formula  symmetry  functional  remark  result  expt.
Ba2O8V2Zn  P21/c  AM05  -  cell parameter a 7.951 Å; unit cell dimension b 16.134 Å; lattice constant c 6.148 Å; angle between the a and c axes 90.34 degrees  -
AlB2-type vanadium diboride  P6/mmm  PBE+D3  -  cell parameter a 2.969 Å; lattice constant c 2.985 Å  a = 2.998 Å
aluminum tribromide  P21/c  BLYP  it relaxed far from the starting structure  cell parameter a 11.247 Å; unit cell dimension b 12.544 Å; lattice constant c 17.357 Å; angle between the a and c axes 95.57 degrees  -
palladium thiophosphate  P-3m1  MS2  -  cell parameter a 7.008 Å; lattice constant c 7.398 Å  a = 6.836, c = 7.239 Å (trigonal, single crystal)
tetragonal diplatinum silicide  -  PBE0  -  cell parameter a 3.949 Å; lattice constant c 5.886 Å  a = 3.933, c = 5.91 Å (tetragonal)
B11 AuTi  P4/nmm  HSEsol  -  cell parameter a 3.265 Å; lattice constant c 6.101 Å  a = 3.335, c = 6.028 Å
antifluorite lithium sulphide  Fm-3m  vdW-DF-cx  -  cell parameter a 5.707 Å  a = 5.708 Å (antifluorite)
RhGe  Pnma  revTPSS  -  cell parameter a 5.700 Å; unit cell dimension b 3.166 Å; lattice constant c 6.519 Å  a = 5.7, b = 3.25, c = 6.48 Å (diffraction, on the paper's own axes)
stannite-type copper cadmium tin selenide  -  BEEF-vdW  -  cell parameter a 5.974 Å; lattice constant c 11.711 Å  a = 5.81 Å
wurtzite indium(III) nitride  P63mc  vdW-DF-cx  -  cell parameter a 3.544 Å; lattice constant c 5.730 Å  a = 3.545, c = 5.703 Å (wurtzite, 298 K)
tetragonal titanium beryllide  -  vdW-DF2  -  cell parameter a 7.311 Å; lattice constant c 4.129 Å  a = 7.35, c = 4.19 Å (D2b, alternative cell to larger D2a cell)
B1 potassium iodide  -  r2SCANh  -  cell parameter a 7.093 Å  a = 7.07 Å (rock-salt, 298 K)
CrB-type NiPr  -  revPBE+D3  -  cell parameter a 3.791 Å; unit cell dimension b 10.464 Å; lattice constant c 4.311 Å  a = 3.831, b = 10.543, c = 4.369 Å (diffraction, on the paper's own axes)
O11Pb2Se2V2  P-1  PBE+D3  -  cell parameter a 6.861 Å; unit cell dimension b 7.217 Å; lattice constant c 9.898 Å; angle between the b and c axes 97.03 degrees; angle between the a and c axes 92.84 degrees; lattice angle γ 95.38 degrees  -
rutile chromium dioxide  -  DFT (r2SCAN)  -  cell parameter a 4.403 Å; lattice constant c 2.913 Å  a = 4.421 Å (rutile)
GeRu2Ti  Fm-3m  DFT-PBEsol  -  cell parameter a 6.012 Å  a = 6.034 Å (polycrystal, 300 K, powder X-ray diffraction)
Ba4Cu3Ge20  Pm-3n  HSE06+D3  -  cell parameter a 10.543 Å  a = 10.676 Å (diffraction)
elemental silver  Fm-3m  r2SCAN+D3  -  cell parameter a 4.071 Å  a = 4.085 Å (fcc)
caesium carbonate  P21/c  hybrid DFT (HSE06)  -  cell parameter a 6.155 Å; unit cell dimension b 10.109 Å; lattice constant c 8.490 Å; angle between the a and c axes 96.23 degrees  -
rhombohedral antimony(III) telluride  -  DFT-PBEsol  -  cell parameter a 4.274 Å; lattice constant c 29.872 Å  a = 4.25 Å (hexagonal cell)
yttrium orthoaluminate perovskite  -  HSE06+D3  -  cell parameter a 5.275 Å; unit cell dimension b 7.303 Å; lattice constant c 5.129 Å  a = 3.68 Å (perovskite, pseudocubic one-formula cell, on the paper's own axes)
Al2Mg3O12Si3 garnet  -  DFT-PBEsol  -  cell parameter a 11.475 Å  a = 11.459 Å (pyrope)
gallium(III) bromide  P21/c  MS2  -  cell parameter a 9.123 Å; unit cell dimension b 5.933 Å; lattice constant c 11.401 Å; angle between the a and c axes 108.09 degrees  -
InNaO6Te2  Pbca  r2SCAN+D4  -  cell parameter a 8.251 Å; unit cell dimension b 13.580 Å; lattice constant c 10.638 Å  a = 8.265, b = 13.568, c = 10.673 Å (298 K, diffraction, on the paper's own axes)
W5Si3-type Cr5Si3  -  vdW-DF2  -  cell parameter a 9.211 Å; lattice constant c 4.660 Å  a = 9.188, c = 4.65 Å (T1 tetragonal)
EuRu4Sb12  Im-3  r2SCAN+D4  -  cell parameter a 9.308 Å  a = 9.288 Å (single crystal, 296 K, single-crystal X-ray diffraction)
B2 FeTi  -  revPBE  -  cell parameter a 2.971 Å  a = 2.976 Å (bcc)
Sc5Sn3  P63/mcm  r2SCANh  -  cell parameter a 8.407 Å; lattice constant c 6.093 Å  a = 8.35, c = 6.055 Å (diffraction)
paratellurite (tellurium dioxide)  -  SCAN  -  cell parameter a 4.832 Å; lattice constant c 7.636 Å  a = 4.79 Å (α (paratellurite), single crystal)
Ba4Cl2Ge3S9  P63  PBE+D3  -  cell parameter a 9.776 Å; lattice constant c 12.017 Å  a = 9.82, c = 12.054 Å (hexagonal)
Cu2NiSn  Fm-3m  BLYP  -  cell parameter a 6.214 Å  a = 5.966 Å
celestine (strontium sulfate)  Pnma  DFT-PBEsol  -  cell parameter a 8.327 Å; unit cell dimension b 5.339 Å; lattice constant c 6.858 Å  a = 8.354, b = 5.346, c = 6.867 Å (diffraction, on the paper's own axes)